Calculated properties

Calculations on the Ba-Ga compound BaGa6 (P4/mmm, #123) with DFT (r2SCAN) yield a ρ of 5.93 g cm⁻³, a formation energy ΔEcp relative to the most competing phases of 77 meV per atom, an energy of cohesion of 3.01 eV/atom and a total density of states (TDOS) at EF of 0.36 per eV per atom.

Calculations on RbNaGe2I6 (R3, #146) with DFT (r2SCAN) yield an atomic volume of 43 Å³ per atom.

With DFT (r2SCAN), we obtain for Zn2(SO4)S (C2/m, #12) a net magnetic moment μ of 0.0 Bohr magnetons per atom.

Calculations on the lithium copper magnesium telluride LiCuMgTe2 (P3m1, #156) with r²SCAN+rVV10 yield a calculated min. direct gap of 1.81 eV.

With HSE06 with spin-orbit coupling, we obtain for Tl4AgTe2I (I4/mcm, #140) a HSE06+SOC band gap of 0.08 eV, a signed inversion gap at the HSE06 level (positive if normal, negative if inverted) of 0.08 eV and a HSE06 topologically non-trivial gap of 0.00 eV.

With r²SCAN+U, we obtain for the cobalt manganese oxide Co3MnO4 (I4/mmm, #139) a net magnetic moment μ of 0.0 Bohr magnetons per atom.

Calculations on the rubidium niobium sulfide RbNbS3 (P63mc, #186) with hybrid DFT (HSE06) yield a calculated bandgap of 0.9 eV.

With r²SCAN+rVV10, we obtain for K2Pd(OH)6 (R-3, #148) a net magnetic moment μ of 0.0 Bohr magnetons per atom.

With DFT (r2SCAN), we obtain for the cesium thallium fluoride CsTlF3 (R-3, #148) an atomic volume of 22 Å³ per atom.

Calculations on the sodium gold oxide Na7Au3O2 (I4/mmm, #139) with hybrid DFT (HSE06) yield a calculated min. direct gap of 1.90 eV.

Calculations on MgCuAl2 (Cmcm) with DFT (r2SCAN) yield an E_f of -0.2 eV/atom. When MgCuAl2 (Cmcm) is measured, the formation enthalpy is -63.3 kJ/mol, or -0.164 eV per atom.

Calculations on La2RhN3 (Immm) with r²SCAN+rVV10 yield an atomic volume of 15 Å³ per atom.

Calculations on the ruthenium osmium boride RuOsB2 (Imm2, #44) (element: Ru) with PBEsol, harmonic yield a PBEsol frequency of the lowest zone-center optical mode (imaginary given as negative) of 214 cm^-1, a highest Γ-point phonon frequency without LO-TO splitting (PBEsol) of 656 cm^-1, a lowest cell-doubling zone-boundary phonon frequency from PBEsol (imaginary frequencies given as negative) of 133 cm^-1, a largest imaginary phonon frequency from PBEsol (shown as negative, 0 if none) of 0 cm^-1, a highest phonon frequency calculated with PBEsol of 762 cm^-1 and an average phonon wavenumber in GGA-PBEsol of 393 cm^-1.

With GW (G0W0@r²SCAN), we obtain for Ca(SCN)2 (C2/m, #12) (start: r²SCAN) a calculated bandgap of 5.3 eV.

Calculations on the lanthanum silver molybdenum oxide LaAgMo2O8 (I-4, #82) with B3LYP yield an E_f of -2.4 eV/atom.

Calculations on Rb2TlSbI6 (I4/m, #87) with r²SCAN+rVV10 yield a calculated min. direct gap of 1.07 eV.

With PBEsol, harmonic, we obtain for the calcium palladium germanide Ca4Pd7Ge6 (Im-3m, #229) (element: Pd) a PBEsol rms displacement of Pd along one axis at 298 K of 0.085 Å.

With r²SCAN+rVV10, we obtain for Mg2PBr (Pna21, #33) a net magnetic moment μ of 0.0 Bohr magnetons per atom.

Calculations on Ag3Ir(CN)6 (C2/m) with DFT (r2SCAN) yield an E_f of 0.3 eV/atom.

Calculations on the sodium lead fluoride NaPbF3 (P63, #173) with DFT (r2SCAN) yield an E_f of -2.7 eV/atom.

Calculations on the potassium beryllium antimonide K4BeSb2 (R-3m, #166) with hybrid DFT (HSE06) yield a calculated min. direct gap of 1.69 eV.

With DFT (r2SCAN), we obtain for the Hg-Ga compound Hg3Ga (Pm-3m, #221) a ρ of 11.68 g cm⁻³, a formation energy ΔEcp relative to the most competing phases of 113 meV per atom, an energy of cohesion of 0.94 eV/atom and a total density of states (TDOS) at EF of 0.29 per eV per atom.

Calculations on the strontium rhodium germanide Sr3Rh2Ge2 (I4/mmm, #139) with DFT (r2SCAN) yield a largest atomic magnetic moment of 0.09 Bohr magnetons, a spontaneous magnetization of 0.04 T, an absolute DOS spin polarization at EF of 19 % and a min(E_non-FM) − EFM of 25 meV per magnetic atom.

With hybrid DFT (HSE06), we obtain for the barium iron tantalum oxide Ba2FeTaO6 (R-3m, #166) a calculated bandgap of 4.0 eV.

With r²SCAN+rVV10, from the Fermi surface, we obtain for the gallium titanium oxide Ga2Ti7O6 (C2/m, #12) a ⟨ħω_p⟩ of 1.93 eV.

With r²SCAN+rVV10, we obtain for the Nb-Pd-Au compound Nb6PdAu (Pm-3, #200) a hyperbolic bandwidth of 0.00 eV, a CIE 1976 a,b chroma of 1, a CIE 1976 lightness (L*) of 85, an a* value of -1, a b* value of -1 and a minimum plasma energy over polarizations of 3.37 eV.

With DFT (r2SCAN), we obtain for Sc3BN (Imm2) a largest atomic magnetic moment of 0.11 Bohr magnetons, a spontaneous magnetization of 0.14 T and an absolute DOS spin polarization at EF of 12 %.

Calculations on Na4Tl15Te20 (I4) with DFT (r2SCAN) yield a net magnetic moment μ of 0.0 Bohr magnetons per atom.

Calculations on scheelite-type YAsO4 (I41/a) with hybrid DFT (HSE06) yield a calculated min. direct gap of 6.23 eV, a ρ of 5.43 g cm⁻³ and a formation energy ΔEcp relative to the most competing phases of 20 meV per atom. Experimentally, YAsO4 (chernovite (zircon type), I41/amd) has a density of 4.85 g/cm³.

Calculations on CrN (P63/mmc) with DFT (r2SCAN) yield an atomic volume of 9 Å³ per atom. Measurements on CrN (Fm-3m) find a volume of 8.92 Å³/atom (diffraction).

With DFT (r2SCAN), we obtain for Ag3Ta3O6(BO3)2 (P-62m, #189) (remark: without LO-TO splitting) a maximum zone-center phonon frequency (no LO-TO splitting) of 1367 cm^-1.

With r²SCAN, for the best-conducting or the mean polarisation, we obtain for the potassium niobium oxide K2Nb2O5 (P4/mmm, #123) a photon energy at which the interband ε2 reaches 1 for the best-conducting or the mean polarization of 3.86 eV and a lowest plasmon energy for the most conductive or the average polarisation of 2.67 eV.